Simulation summary

[hybrid DFT (HSE06)] Ni₃PtV₂ (P4/mmm, #123): calculated electronic band gap = 0.00 eV
[DD-RSH-CAM] MoSe₂ (P6̄m2, #187), at 1.5 GPa: calculated electronic band gap = 1.71 eV; vs experimental value: MoSe2 (P-6m2): optical gap 1.57 eV (film, 1 layer, 300 K, micro-photoluminescence)
[RS-DDH] AsO₈Sc₂V (Amm2, #38), +2.25% biaxial strain in the (001) plane: calculated electronic band gap = 5.65 eV
[GW (G0W0@r²SCAN)] dolomite CaMgC2O6 (R-3), -0.8% uniaxial strain along [11-20]: calculated electronic band gap = 8.68 eV
[DFT (r2SCAN)] ordered NiGe₀.₅Si₀.₅ (P4/nmm, #129), -1.5% biaxial strain in the (001) plane: calculated electronic band gap = 0.00 eV
[PBEsol0] CO₂ (P4₂/mnm, #136), at 1.5 GPa: calculated electronic band gap = 9.06 eV
[hybrid DFT (HSE06)] Al₄GeO₄ (Cmc2₁, #36): calculated electronic band gap = 3.54 eV
[hybrid DFT (HSE06)] CRuY₂Zn (P4/mmm, #123): calculated electronic band gap = 0.00 eV
[MVS] MnRh₂Y (P4/mmm, #123): calculated electronic band gap = 0.00 eV
[DSH] ordered Ga₀.₂Al₀.₈As (I4̄m2, #119): calculated electronic band gap = 2.27 eV
[r²SCAN0] BiBr₆CaCs (P312, #149): calculated electronic band gap = 5.44 eV
[hybrid DFT (HSE06)] hexagonal OZr, +1.5% biaxial strain in the (0001) plane, other dimensions held: calculated electronic band gap = 0.00 eV
[hybrid DFT (HSE06)] Ga₅Ni₂Pt₂Ru (P4mm, #99), at 2 GPa: calculated electronic band gap = 0.00 eV
[rMS-RPBEl] Ag₃Ti₂ (I4/mmm, #139): calculated electronic band gap = 0.00 eV
[HSE06+D3] C4H10Se (P1), +0.5% biaxial strain in the (010) plane: calculated electronic band gap = 4.80 eV
[hybrid DFT (HSE06)] FeO₄Sb (I4₁md, #109): calculated electronic band gap = 2.86 eV
[DFT (PBEsol)] Ir₇Ni (Fm3̄m, #225): calculated electronic band gap = 0.00 eV
[PBEsol+DMFT] C₁₂H₂₄MnN₆O₂S₄ (P2₁/c, #14): calculated electronic band gap = 3.98 eV
[BEEF-vdW] Cd₄Se₇TeZn₄ (P3m1, #156), +2.25% shear strain between [11-20] and [0001]: calculated electronic band gap = 0.00 eV
[GW (G0W0@r²SCAN)] AsF₃ (Ama2, #40): calculated electronic band gap = 9.07 eV
[B1WC] Hg₃S₂Se (P6₃mc, #186), +3% biaxial strain in the (0001) plane, other dimensions held: calculated electronic band gap = 0.00 eV
[DSH] C₁₃H₁₂N₂O₂ (P1̄, #2): calculated electronic band gap = 5.33 eV
[hybrid DFT (HSE06)] BiCuSr (P6̄m2, #187): calculated electronic band gap = 0.00 eV
[HISS] Mn3FeCo2Ni6 (Pmm2), +1% biaxial strain in the (001) plane: calculated electronic band gap = 0.00 eV